r²SCAN0 predicts that C5H6N2O5 (P-1) (at 6 GPa) has a computed VBM–CBM gap of 4.3 eV.

hybrid DFT (HSE06) predicts that monoclinic BaZrPbO5 (C2/c, #15) (+0.5% biaxial strain parallel to (100)) has a computed VBM–CBM gap of 2.7 eV.

DFT (r2SCAN) predicts that monoclinic In5Ga3P4As4 (Cm, #8) (+1.5% biaxial strain parallel to (010)) has a computed VBM–CBM gap of 0.4 eV.

vdW-DF2 predicts that tetragonal CaY2Pt3 (P4/mmm, #123) has a computed VBM–CBM gap of 0.0 eV.

hybrid DFT (HSE06) gives tetragonal TiGeO4 (I-4, #82) (+1.5% biaxial strain parallel to (001), zero out-of-plane strain) a computed VBM–CBM gap of 6.3 eV.

hybrid DFT (HSE06) predicts that trigonal Au3Cu2 (P-3m1, #164) (+3.6% strain along the [11-20] axis, no transverse cell relaxation) has a computed VBM–CBM gap of 0.0 eV.

rev-vdW-DF2 gives trigonal InBNSb (P3m1, #156) a computed VBM–CBM gap of 0.0 eV.

hybrid DFT (HSE06) predicts that CdSiN2 (I-42d) (+2.4% biaxial strain in the (001) plane, other dimensions held) has a computed VBM–CBM gap of 2.8 eV.

hybrid DFT (HSE06) predicts that rhombohedral NaAg2AlCl6 (R3, #146) has a computed VBM–CBM gap of 4.3 eV.

r²SCAN+D3(BJ) predicts that monoclinic C4H5ClN2O4 (P2_1/c, #14) has a computed VBM–CBM gap of 3.4 eV.

hybrid DFT (HSE06) predicts that monoclinic Y6GeTe3Se2 (C2/m, #12) has a computed VBM–CBM gap of 0.0 eV.

evGW0@PBEsol predicts that monoclinic Pb6SSeTe4 (Cm, #8) has a computed VBM–CBM gap of 0.9 eV.

DFT (r2SCAN) predicts that YPt2Ge2 (I4/mmm) has a computed VBM–CBM gap of 0.0 eV.

SCAN predicts that monoclinic Cd2Zr3O8 (C2/m, #12) (+1.5% biaxial strain parallel to (010)) has a computed VBM–CBM gap of 3.5 eV.

LAK predicts that monoclinic In3AlP2Sb2 (Cm, #8) has a computed VBM–CBM gap of 0.8 eV.

hybrid DFT (HSE06) predicts that tetragonal MnZn2InN (P4/mmm, #123) (lattice fixed to that of MnCo2InN) has a computed VBM–CBM gap of 0.0 eV.

hybrid DFT (HSE06) gives trigonal In2CuAu3Sn3 (P3m1, #156) a computed VBM–CBM gap of 0.0 eV.

GW (G₀W₀@PBE) predicts that La2ZnPtO6 (R-3) has a computed VBM–CBM gap of 3.2 eV.

HSE12 gives tetragonal MnCu5Al (P4/mmm, #123) (lattice fixed to that of MnAu5Al) a computed VBM–CBM gap of 0.0 eV.

hybrid DFT (HSE06) predicts that hexagonal MoZn5 (P-62m, #189) has a computed VBM–CBM gap of 0.0 eV.

MN12-L gives cubic Re3Ir (Pm-3m, #221) (-1% biaxial strain parallel to (001)) a computed VBM–CBM gap of 0.0 eV.

DFT-PBEsol predicts that triclinic LiSn2Cl5 (P1, #1) (+1% biaxial strain parallel to (001)) has a computed VBM–CBM gap of 2.4 eV.

r²SCAN+rVV10 predicts that trigonal Sn2PtTe6 (P-3m1, #164) (-3.6% biaxial strain parallel to (10-10)) has a computed VBM–CBM gap of 0.0 eV.

Measurements on Cu2GeS3 (Cc) at ambient pressure find a band gap of 1.59 eV (exciton photoluminescence). PBEsol+D3(BJ) gives orthorhombic Cu2GeS3 (Imm2, #44) (pressure: 10 GPa) a computed VBM–CBM gap of 0.0 eV.

DFT-PBEsol predicts that trigonal Sn6GeSi5 (P3m1, #156) (-0.75% biaxial strain parallel to (11-20)) has a computed VBM–CBM gap of 0.0 eV.

HSE06+D3 predicts that triclinic C18H12F4 (P-1, #2) (uniaxially strained by +1% along [010]) has a computed VBM–CBM gap of 2.3 eV.

SOGGA predicts that orthorhombic TiCuPt3Al (Amm2, #38) (lattice fixed to that of TiCuAg3Al) has a computed VBM–CBM gap of 0.0 eV.

DFT (r2SCAN) predicts that rhombohedral Ba2Rh2Zn (R-3m, #166) (+1.6% biaxial strain parallel to (10-10), zero out-of-plane strain) has a computed VBM–CBM gap of 0.0 eV.

hybrid DFT (HSE06) predicts that orthorhombic InGaSbAs (Pmm2, #25) has a computed VBM–CBM gap of 0.2 eV.

GFN1-xTB (tight binding) gives NbW3S7Se (P3m1) (at 2 GPa) a computed VBM–CBM gap of 0.0 eV.

DFT (r2SCAN) predicts that tetragonal Sc2PtGa (P4/mmm, #123) has a computed VBM–CBM gap of 0.0 eV.

rev-vdW-DF2 predicts that orthorhombic WMo3S6Se2 (Imm2, #44) has a computed VBM–CBM gap of 0.8 eV.